DFT results

Compound; Space group; System; Theory; Remark; Result; experimental value
IrTiZr; Imma; -; HISS; -; calculated energy gap 0.00 eV; -
SnSi2O6; Ima2; -; PBEsol; -; mean atomic volume 15.1 Å³ per atom; -
AuGeAs2; C2/m; +1.5% (010) biaxial strain; HSE06; without LO-TO splitting; top zone-centre optical mode 267 cm-1; -
Cu2Sb-type manganese aluminum germanide; P4/nmm; +1% (110) biaxial strain; rev-vdW-DF2; -; mean atomic volume 15.0 Å³ per atom; unstrained MnAlGe (P4/nmm): volume 15.15 Å³/atom (diffraction)
trigonal dititanium carbide; R-3m; -; WC; -; "DOS near E_F (about ±0.2 eV) 0.667 states/eV per atom; mean Fermi speed 2.875 10⁵ m/s"; -
titanium monoboride (TiB); Pnma; -; PBEsol; -; mean atomic volume 10.4 Å³ per atom; volume 10.67 Å³/atom (diffraction)
AgIr2Ru3; P3m1; -; HSE06; doubtful: it includes the strain energy of another functional's geometry; E_form 0.19 eV/atom; -
magnetite (Fe3O4); Fd-3m; -; r2SCAN; -; "a 8.450 Å; crystal density 5.097 g cm⁻³; mean nearest-neighbour distance 1.962 Å; minimum distance from Fe to its nearest neighbors 1.922 Å; longest Fe–X distance (X = first-shell neighbor) 2.060 Å"; a = 8.395 Å (diffraction), density 5.2 g/cm³ (magnetite, synthetic)
IrSnNaH6; P3m1; -; PBEsol; -; ε(0) 44.3; -
Pd8VNb; Cmmm; -; PBEsol; -; mean atomic volume 14.6 Å³ per atom; -
AsSBr; P-1; -; PET-OMat-S+D3(BJ) (machine-learned potential); -; mean atomic volume 24.9 Å³ per atom; -
Ba2MnZn2As2O2; I4/mmm; -1% biaxial strain in the (001) plane; PBEsol; -; mean atomic volume 18.4 Å³ per atom; -